Simulation summary

Task: estimate the r2SCAN+rVV10 result for β-MgSO4.
Answer: total magnetic moment per atom 0.00 μ_B/atom

Task: estimate the r2SCAN result for a Co4 Fe3 Ga1(112) slab (No. 123).
Answer: workfunction 4.82 eV

Q: What does r2SCAN+rVV10 give for ordered SiSe0.5S0.5 (No. 11)?
A: The shear modulus is 28 GPa and the Young's modulus E is 68 GPa.

Q: What does PBEsol+DMFT at 600 K with a fixed double counting, paramagnetic give for Ga7 Ni2 Y3 (No. 65)?
A: The DMFT spectral gap in the paramagnetic state is 0.0 eV, the mass renormalisation factor within DMFT is 1.06, the Sommerfeld coefficient γ per formula unit from DMFT is 14.7 mJ/(mol K²), the maximum instantaneous local moment along a single axis (DMFT) is 1.00 μ_B and the maximum persistent local magnetic moment along one axis in the paramagnetic state (DMFT) is 0.05 μ_B.

Q: What does r2SCAN give for Al1 C1 N1 Si1 (No. 29)?
A: The mean atomic volume is 10.4 A^3/atom.

Q: What does r2SCAN give for Ti3Tc2Al (P4/mmm)?
A: The formation enthalpy is -0.58 eV atom⁻¹.

Q: What does r2SCAN give for YSc3O6 (P21/m)?
A: The mass per unit volume is 4.61 g cm⁻³, the energy relative to competing phases is 42 meV per atom and the cohesive energy per atom is 7.15 eV atom⁻¹.

Q: What does r2SCAN+rVV10 give for a Cd1 P1 Sb1(111) slab (No. 5)?
A: The E_surf is 0.61 J m-2.

Measurements on the (110) surface of ZnSe (F-43m) find an ionisation energy of 6.82 eV ((110) face, photothreshold).
Q: What does r2SCAN+rVV10 give for the (110) surface of zinc-blende ZnSe (F-43m)?
A: The ionization potential is 5.95 eV.

As measured, FeB (Pnma) has a work function of 3.6 eV.
Q: What does r2SCAN give for a beta-FeB(210) slab?
A: The workfunction is 5.03 eV.

In experiments on VSi2 (P6422), the volume is 12.82 Å³/atom (diffraction).
Task: estimate the r2SCAN result for hexagonal VSi2.
Answer: mean atomic volume 12.5 A^3/atom

Task: estimate the r2SCAN result for a Co8 Sc3 Sn1(10-13) slab (No. 156).
Answer: E_surf 1.91 J m-2